{"compound": "titanium(II) selenide", "space_group": "P6₃/mmc, #194", "method": "HISS", "remark": "without LO-TO splitting", "maximum zone-center phonon frequency (no LO-TO splitting) [1/cm]": 291}
{"compound": "PtSeBr₂", "space_group": "P2₁/m, #11", "method": "rVV10", "remark": "without LO-TO splitting", "maximum zone-center phonon frequency (no LO-TO splitting) [1/cm]": 234}
{"compound": "rock-salt scandium monoselenide", "space_group": "Fm3̄m, #225", "system": "-0.75% biaxial strain in the (110) plane", "experimental value": "unstrained ScSe (Fm-3m): volume 20.09 Å³/atom (diffraction)", "method": "r2SCAN-L", "atomic volume [Å3/atom]": 20.2}
{"compound": "CuInSnSe₄", "space_group": "I4̄, #82", "method": "HSE06 hybrid DFT", "atomic volume [Å3/atom]": 27.4}
{"compound": "Mn2Ga2S5", "space_group": "P-3m1", "method": "r2SCAN+rVV10", "remark": "not the ground state", "net magnetization [μB/atom]": 1.11}
{"compound": "Ca₃SeTe₂", "space_group": "P3̄m1, #164", "method": "DFT (PBEsol)", "harmonic average of the effective mass of holes over crystal directions [m_e]": 0.330, "modulus of rigidity (Hill average) [GPa]": 28.12, "VRH Young's modulus [GPa]": 69.53, "elastic constant C11 [GPa]": 78.85, "elastic constant C12 [GPa]": 22.98}
{"compound": "AgInAt₄", "space_group": "I4̄, #82", "system": "-0.8% biaxial strain in the (001) plane", "method": "DFT (PBEsol)", "atomic volume [Å3/atom]": 42.1}
{"compound": "Cs₂HfBr₅I", "space_group": "I4mm, #107", "system": "-2% uniaxial strain along [110]", "method": "r2SCAN meta-GGA", "lowest optical-branch frequency at the BZ center (negative for an imaginary mode) [1/cm]": 21.01, "mean electronic dielectric constant ε_∞": 3.244, "zero-frequency electronic refractive index (directional average)": 1.801}